PET-MAD-S 1.6 (machine-learned potential) predicts that wurtzite GaN [P63mc] (+1% uniaxial strain along [1-100]) has an E$_{strain}$ of 1.005 meV atom⁻¹ and a uniaxial stress (tension positive) of 2.881 GPa.
rigid-ion Morse (force field) gives tetragonal strontium zirconium oxide (under uniaxial strain of -2% in the [110] direction) an atomic volume of 13.9 Å^3/atom. When unstrained SrZrO3 (Pnma) is measured, the volume is 13.79 Å³/atom (diffraction).
GGA-PBE gives In$_{2}$CS [R3m] a lowest Γ-point phonon frequency excluding acoustic modes (imaginary reported as negative) of 66.92 cm^-1.
r²SCAN+D3(BJ) gives trigonal selenium (under 6 GPa) a computed minimum vertical band gap of 0.437 eV. When Se (P3221) at ambient pressure is measured, the smallest direct gap is 1.95 eV (at an unstated temperature).
GGA-PBE gives ScAlO3 [R3] (on the lattice of GaAlO3) (remark: doubtful) an orientationally averaged effective hole mass (harmonic average) of 2.720 mₑ.
GGA-PBE gives MnFe$_{3}$ [P-6m2] (remark: doubtful) a relative energy E$_{rel}$ (reference: Cmmm structure) of -76.11 meV atom⁻¹.
GGA-PBEsol predicts that CaSrHf$_{2}$O$_{6}$ [P4/mmm] (remark: doubtful) has an orientationally averaged effective hole mass (harmonic average) of 1.222 mₑ.
GGA-PBEsol gives LiLaCdP2 [Pmmm] (at 5 GPa) an atomic volume of 18.0 Å^3/atom.
HSE gives AgSnAs [P4$_{2}$/mmc] a computed energy band gap of 0.00 eV.
GGA-PBEsol gives NiZnSn$_{2}$ [P-3m1] (under 7.5 GPa) (remark: without LO-TO splitting) a highest-frequency Γ mode without LO–TO splitting of 276 cm^-1.
GGA-PBE predicts that PbAg$_{4}$Sb$_{2}$ [R-3m] has an atomic volume of 23.6 Å^3/atom.
GGA-PBEsol predicts that HfC [P63mc] has an atomic volume of 14.2 Å^3/atom.
PET-MAD-S 1.6 (machine-learned potential) gives Ti$_{8}$C$_{5}$ [R-3m] ((0001)-plane biaxial strain: -1.5%) an E$_{strain}$ of 6.919 meV atom⁻¹ and an average of the two in-plane principal stresses (tension taken as positive) of -5.971 GPa.
SCAN predicts that AlNbC$_{2}$ [R-3m] has a computed energy band gap of 0.00 eV.
GGA-PBEsol predicts that moissanite-6H (silicon carbide) has a computed energy band gap of 1.92 eV. In experiments on it, the band gap is 3.0 eV (6H, UV-Vis-NIR transmission).
GGA-PBEsol predicts that Al$_{4}$P$_{3}$As [Pm] has a shortest Al–X distance (X in the first shell) of 2.364 angstrom and a longest Al bond length in the first coordination shell of 2.451 angstrom.
GGA-PBE predicts that Fe$_{2}$MnNi [P2/m] (remark: not the ground state) has an average Mn-site bond length (12 nearest neighbors) of 2.486 angstrom.
HSE predicts that Pb3CdSSe3 [R3m] (-2% biaxial strain in the (0001) plane) has a computed energy band gap of 0.71 eV.
MACE-MPA-0 (machine-learned potential) gives PbSrHf2O6 [Pmm2] a lowest Γ-point phonon frequency excluding acoustic modes (imaginary reported as negative) of 38.18 cm^-1.
GGA-PBE predicts that a two-dimensional crystal of tin(IV) sulfide (remark: without LO-TO splitting) has a highest-frequency Γ mode without LO–TO splitting of 345 cm^-1.
GGA-PBEsol predicts that zinc blende cadmium(II) sulfide [F-43m] ((110)-plane biaxial strain: +1.5%) has an orientationally averaged effective hole mass (harmonic average) of 0.266 mₑ, an E$_{strain}$ of 2.779 meV atom⁻¹ and an average of the two in-plane principal stresses (tension taken as positive) of 1.366 GPa. Experimentally, unstrained CdS (phase not stated) has a hole mass of 0.8 m_e (weighted average).
DFT-LDA gives HfSiN$_{2}$O [Cm] (remark: doubtful: it includes the strain energy of another functional's geometry) a formation energy from the elements of -2.13 eV atom⁻¹.
r²SCAN predicts that Mn$_{2}$SnS$_{4}$ [Cmmm] (+2.4% (001) biaxial strain, out-of-plane dimension fixed) has a net magnetization of 0.00 μB per atom.
CHGNet 0.3.0+D3(BJ) (machine-learned potential) predicts that MgTe [Fm-3m] has a shear modulus (VRH average) of 16.92 GPa, a modulus of elasticity (Hill average) of 46.55 GPa, a ν$_{VRH}$ of 0.375, a longitudinal wave speed c$_{L}$ in a polycrystal of 4.126 km/s, a transverse sound velocity v$_{t}$ of the polycrystalline aggregate of 1.843 km/s and a Debye temperature derived from elastic moduli of 210.8 K.
GGA-PBEsol predicts that RbTlO [P4/nmm] (remark: doubtful) has an ε$_{∞}$ (isotropic average) of 4.901 and a zero-frequency electronic refractive index (directional average) of 2.214.
GGA-PBE gives PtPd2NiSi4 [Pm] (+0.75% uniaxial strain along [010]) an atomic volume of 14.5 Å^3/atom.
r²SCAN predicts that Zn$_{2}$GeGa$_{5}$ [P3m1] has an atomic volume of 19.8 Å^3/atom.
SevenNet-0 (machine-learned potential) predicts that CsCl-type MgAg ((111)-plane biaxial strain: +0.75%) (remark: without LO-TO splitting) has a highest-frequency Γ mode without LO–TO splitting of 177 cm^-1.
MACE-MPA-0 (machine-learned potential) gives Ba$_{2}$ZrSnO$_{6}$ [P4/mmm] (under uniaxial strain of +2% in the [110] direction) an E$_{strain}$ of 3.868 meV atom⁻¹ and a uniaxial stress (tension positive) of 4.001 GPa.
GGA-PBEsol predicts that ThSbSe [P4/nmm] has a compression modulus of 88 GPa.
GGA-PBE predicts that RuCoAl$_{2}$ [Fm-3m] (under uniaxial strain of -0.8% in the [111] direction) has a lowest Γ-point phonon frequency excluding acoustic modes (imaginary reported as negative) of 213.7 cm^-1.
r²SCAN gives gallium(II) sulfide [P-6m2] (remark: doubtful: it includes the strain energy of another functional's geometry) a formation energy from the elements of -0.79 eV atom⁻¹. Experimentally, GaS (P63/mmc) has a formation enthalpy of -194.1 kJ/mol (298 K).